Calculated properties

When TaSi2 (P6422) is measured, a = 4.773, c = 6.552 Å (CrSi2 type) and the density is 9.1 g/cm³ (ceramic, 298 K).
Task: estimate the DFT-PBE result for C40 TaSi2 [P6422].
Answer: lattice constant a 4.811 Å, lattice constant c 6.602 Å, density 8.925 g/cm³, mean distance to the nearest neighbour 2.586 Å and shortest distance between two atoms 2.569 Å

Q: What does GFN1-xTB (tight binding) give for trigonal Si3Ge2Sn [P3m1]?
A: The bulk modulus is 72 GPa.

Experiment gives bulk SiO2 (P42/mnm) an optical gap of 8.75 eV (single crystal, 290 K, optical absorption threshold).
Task: estimate the HSE06@PBE result for the (110) surface of stishovite (SiO2) [P42/mnm] (8.9 Å film).
Answer: theoretical band gap 5.54 eV

Q: What does RPBE give for monoclinic Al2B4P3N3 [C2] (remark: doubtful)?
A: The density of states within about 0.4 eV of the Fermi level is 0.186 states/eV per atom.

Q: What does MACE-MPA-0+D3(BJ) (machine-learned potential) give for Zn2NCl [Pna21]?
A: The volume is 16.8 Å³/atom.

Q: What does PBE+D3(BJ) give for a nanosheet of triclinic diarsenic trisulfide (As2S3) [P-1] (1 layer)?
A: The ionization energy is 5.61 eV.

Task: estimate the PBE+D3(BJ) result for a nanosheet of monoclinic SnTiSe4 [P2/m] (2 layers).
Answer: work function 5.73 eV

Q: What does DFT-PBEsol give for In substituting for Ga (site 3 of 3) in Ga3AlO6 [Cm] (1 in 9)?
A: The lattice constant a is 12.20 Å, the lattice constant b is 3.033 Å, the lattice constant c is 5.834 Å, the mean distance from the doped site to its 4 nearest neighbours is 2.014 Å and the change in volume per atom is 2.405 %.

Q: What does DFT-PBE give for a (001)-oriented B1 barium sulphide surface (12.9 Å film)?
A: The mean distance to the nearest neighbour is 3.138 Å, the distance between the film's outermost nuclei is 9.525 Å and the shortest distance between two atoms is 3.127 Å.

Experiment gives SnSSe (alloy, P-3m1) a band gap of 1.59 eV (nanostructure, diffuse reflectance).
Q: What does GLLB-SC give for a nanosheet of monoclinic SnSSe [C2/m] (1 layer)?
A: The theoretical band gap is 1.64 eV.

Q: What does DFT-PBEsol give for monoclinic MgAg2GeTeS3 [Cc]?
A: The hole mass (harmonic mean over directions) is 0.523 m_e and the energy of mixing from Ag2MgGeS4 and Ag2MgGeTe4 in the Ama2 structure is 14.21 meV/atom.

Task: estimate the DFT-PBEsol result for the (11-20) surface of CoCu3 [R-3m] (3.7 Å film).
Answer: net moment 0.44 μB/atom